Measurements on CrRb2Cl4 (I4/mmm) find a = 5.142, c = 15.769 Å (diffraction). Measurements on CrRb2Cl4 (phase not stated) find a density of 2.91 g/cm³. DFT (r2SCAN) gives CrRb2Cl4 [I4/mmm] a cell length a of 5.036 Å, a unit-cell edge length c of 15.92 Å, a ρ of 2.999 g/cm^3 and an average nearest-neighbor distance of 2.706 Å.
In experiments on unstrained SiC (4H, P63mc), a = 3.07 Å (300 K) and the density is 3.22 g/cm³ (298 K, from lattice parameters). DFT (r2SCAN) gives 4H-SiC (-2.4% equibiaxial strain in (0001)) a cell length a of 3.003 Å, a unit-cell edge length c of 10.12 Å, a ρ of 3.371 g/cm^3, an average nearest-neighbor distance of 1.850 Å, a minimum first-shell distance around C of 1.849 Å and a maximum first-shell bond length around carbon of 1.887 Å.
When ScTe (P63/mmc) is measured, a = 4.12, c = 6.748 Å (NiAs type, 298 K) and the density is 5.65 g/cm³ (hexagonal, 298 K). DFT (r2SCAN) gives NiAs-type ScTe [P63/mmc] a cell length a of 4.165 Å, a unit-cell edge length c of 6.871 Å, a ρ of 5.552 g/cm^3 and an average nearest-neighbor distance of 2.955 Å.
DFT (r2SCAN) gives MoNbSi4 [C2/m] (at 3 GPa) a cell length a of 8.593 Å, a length of lattice vector b of 3.211 Å, a unit-cell edge length c of 6.463 Å, a ρ of 6.048 g/cm^3, an average nearest-neighbor distance of 2.618 Å and a minimum first-shell distance around Nb of 2.656 Å.